Calculated properties

Calculations on the Ti6C5(0001) surface (#164) with PBEsol yield a workfunction of 4.65 eV.
With HSE06, we obtain for neodymium stannate (#227) (remark: 4f levels left out) a computed band-gap energy of 4.45 eV. As measured, it has a band gap of 3.5 eV (pyrochlore).
With r²SCAN, we obtain for W3Ni2N (#213) a V/N of 12.1 A^3/atom.
With Boltzmann equation in r2SCAN+U, we obtain for Ni2MnTi3(PO4)6 (#146) (remark: without scattering by spins) a lattice thermal conductivity anisotropy κ_max/κ_min at room temperature (r2SCAN+U, BTE) of 1.10, a κ_lat along the lowest-conductivity axis (T = 300 K, BTE, r²SCAN+U) of 2.22 W/(m K) and an isotropically averaged lattice contribution to the thermal conductivity at room temperature (DFT+U, r2SCAN functional) of 2.37 W/(m K).
With r2SCAN+rVV10, we obtain for ScSCl (#59) an energy of exfoliation of 14.4 meV Å⁻².
Calculations on LaAgTe2 (#156) (temperature: 300, mass of: La, mass: 175.0) with Boltzmann equation in the hybrid HSE06, with La's mass set to 175 yield a HSE06 Boltzmann-transport mean phonon thermal conductivity at room temperature with mass substitution on one element of 1.36 W/(m K), a maximum directional κ_lat at room temperature from the phonon BTE with HSE06 force constants and an artificial mass for one element of 1.56 W/(m K), a lowest directional κL at room temperature from the HSE06 phonon Boltzmann transport equation with one element's mass modified of 0.94 W/(m K), a ratio of maximum to minimum directional lattice thermal conductivity at room temperature from the Boltzmann transport equation with HSE06 and a modified atomic mass for one element of 1.67, an average isotopically pure lattice thermal conductivity at room temperature (BTE, HSE06, atomic mass of one element changed) of 1.36 W/(m K) and a HSE06-BTE average phonon linewidth normalized by frequency at room temperature with mass substitution on one element of 4.29 %.
With HSE06, we obtain for SrSnGeO5 (#15) (temperature: 300) a HSE06 BTE lattice thermal conductivity κL in the best-conducting direction at room temperature of 5.53 W/(m K), an average isotopically pure lattice thermal conductivity at room temperature (BTE, HSE06) of 4.19 W/(m K), a fractional four-phonon scattering rate Γ4/Γ_tot of heat-carrying phonons at room temperature from the HSE06 Boltzmann transport equation (BTE) of 12.8 %, a cutoff MFP giving half of the total lattice thermal conductivity at room temperature by the BTE with the HSE06 hybrid functional of 17.6 nm, a lattice thermal conductivity along the a axis at room temperature from the Boltzmann transport equation with HSE06 of 4.30 W/(m K) and a lattice thermal conductivity along the b axis at room temperature from the Boltzmann transport equation with HSE06 of 3.73 W/(m K).
Calculations on the NbSe5(010) surface (#12) with r2SCAN+rVV10 yield an ionization potential (IP) of 5.05 eV.
With r2SCANh, of the electrons alone, at long wavelengths, we obtain for chalcopyrite copper aluminum sulfide a birefringence of 0.023 and an optical index n of 2.358. When CuAlS2 (I-42d) is measured, the refractive index is 2.4 (chalcopyrite).
Calculations on Zr2Pd2Au (#63) with r²SCAN yield a crystal density of 10.74 g/cm³, a signed distance to the hull of all other phases (positive above) of 37 meV/atom, a crystal binding energy relative to isolated atoms of 5.31 eV per atom and an electronic density of states at the Fermi level N(EF) of 0.57 per eV per atom.
Calculations on Mn2VO5 (#15) with Meep, on r2SCAN+U with the gap of HSE06 yield a WGP extinction ratio at 365 nm of 5.2 dB and a WGP transmission T (λ = 365 nm) of 86 %.
Calculations on LiGe2N3 (#36) with HSE06 yield a computed band-gap energy of 4.16 eV. Experimentally, it has a band gap of 4.16 eV.